DFT results

Q: What does DFT-r2SCAN give for SrZr3CS5 (P21/c)?
A: The volumetric mass density is 4.29 g/cc, the energy above the lowest-energy combination of other phases is 27 meV per atom, the atomisation energy per atom is 5.92 eV/atom and the DOS at EF is 0.12 per eV per atom.

Q: What does DFT-r2SCAN give for VLuGe (I4/mmm)?
A: The E_f is -0.67 eV/atom.

Q: What does r2SCAN+DMFT at 600 K with a fixed double counting, paramagnetic give for Al4CoFe3 (I4/mmm) (double counting: fixed, bands: r2scan, kelvin: 600)?
A: The paramagnetic DMFT band gap is 0.0 eV, the maximum persistent local magnetic moment along one axis in the paramagnetic state (DMFT) is 0.87 μB and the maximum DMFT instantaneous local moment √⟨m_z²⟩ is 1.80 μB.

Q: What does DFT-PBEsol give for AlCo5Si2 (Immm)?
A: The maximum on-site magnetic moment is 1.09 μB, the saturation magnetization is 0.49 T, the abs((N_↑ − N_↓)/(N_↑ + N_↓)) at EF is 12 % and the E(lowest non-FM order) − E(FM) is 7 meV per magnetic atom.

Q: What does DFT-r2SCAN give for NbHf2O6 (P21/c)?
A: The volumetric mass density is 8.86 g/cc, the energy above the lowest-energy combination of other phases is 26 meV per atom, the atomisation energy per atom is 7.46 eV/atom and the DOS at EF is 0.04 per eV per atom.

Q: What does r2SCAN+U+rVV10 give for MnFeO3H (P-3m1)?
A: The volumetric mass density is 4.32 g/cc and the energy above the lowest-energy combination of other phases is 56 meV per atom.

Task: estimate the r2SCAN+U result for AlGeTaO6 (P-31c).
Answer: volumetric mass density 7.15 g/cc

Q: What does DFT-r2SCAN give for Mg3La2N4 (R-3m)?
A: The calculated energy gap is 0.84 eV.

Q: What does DFT-r2SCAN give for WV6Y (Pmmn)?
A: The calculated energy gap is 0.00 eV.

Task: estimate the DFT-r2SCAN result for SnCoSi2 (P21/c).
Answer: E_f -0.23 eV/atom

Task: estimate the DFT-r2SCAN result for CrNi2Ir (Pmmn).
Answer: maximum on-site magnetic moment 2.43 μB, saturation magnetization 0.00 T, abs((N_↑ − N_↓)/(N_↑ + N_↓)) at EF 0.00 % and E(lowest non-FM order) − E(FM) -7 meV per magnetic atom

Q: What does DFT-r2SCAN give for Ga2ZnNiCo2 (P-3m1)?
A: The rigidity modulus is 82 GPa and the Young modulus is 211 GPa.

Task: estimate the DFT-r2SCAN result for MoCu2O5 (C2/m).
Answer: E_f -1.40 eV/atom

Task: estimate the r2SCAN+rVV10 result for PtSe2 (Pbcn) (no spin).
Answer: atomic volume 20.8 A^3/atom
Experimentally, PtSe2 (P-3m1) has a volume of 20.18 Å³/atom (diffraction).

Task: estimate the DFT-r2SCAN result for Ge2B2O7 (P-1).
Answer: calculated energy gap 3.99 eV

Task: estimate the DFT-r2SCAN result for ZrCaSe3 (P2/m).
Answer: volumetric mass density 4.36 g/cc, energy above the lowest-energy combination of other phases 20 meV per atom and atomisation energy per atom 4.93 eV/atom